Simulation summary

formula & symmetry & system & method & volume [Å³ per atom] & observed \\
\hline
double perovskite ReLiBa$_{2}$O$_{6}$ & Fm-3m & - & DFT-PBE & 13.8 & - \\
SiO2 & P6222 & at 5 GPa & DFT-PBE & 13.7 & SiO2 (P6222) at ambient pressure: volume = 13.23 Å³/atom (diffraction) \\
T-La2CuO4 & I4/mmm & +3.6% biaxial strain in the (110) plane & DFT-PBE & 14.2 & unstrained La2CuO4 (Cmce): volume = 13.58 Å³/atom (diffraction) \\
MgBaF$_{2}$Br$_{2}$ & Cm & - & RPBE & 26.1 & - \\
SnTiS$_{2}$Se$_{2}$ & C2/m & +2% uniaxial strain along [010] & vdW-DF & 26.3 & - \\
wurtzite ZnTe & P6$_{3}$mc & at 2 GPa & Stillinger-Weber (force field) & 27.4 & ZnTe (P63mc) at ambient pressure: volume = 27.59 Å³/atom (diffraction) \\
rock-salt TiN & Fm-3m & +1% biaxial strain in the (110) plane & MEAM (force field) & 9.7 & unstrained TiN (Fm-3m): volume = 9.51 Å³/atom (diffraction) \\
Ti2CO2 & I4/mmm & - & rVV10 & 12.9 & - \\
rutile NbO$_{2}$ & - & - & MACE-MPA-0 (machine-learned potential) & 12.2 & NbO2 (I41/a): volume = 11.71 Å³/atom (diffraction) \\
Mn3TeO6 & R-3 & -0.5% uniaxial strain along [11-20] & MACE-MPA-0 (machine-learned potential) & 12.7 & unstrained Mn3TeO6 (R-3): volume = 12.11 Å³/atom (293 K, diffraction) \\
NaSb & P21/c & +1.5% uniaxial strain along [100] & PET-OMat-S (machine-learned potential) & 30.8 & unstrained NaSb (P21/c): volume = 29.80 Å³/atom (diffraction) \\
ZrTiN2 & P-6m2 & - & DFT-PBE & 10.8 & - \\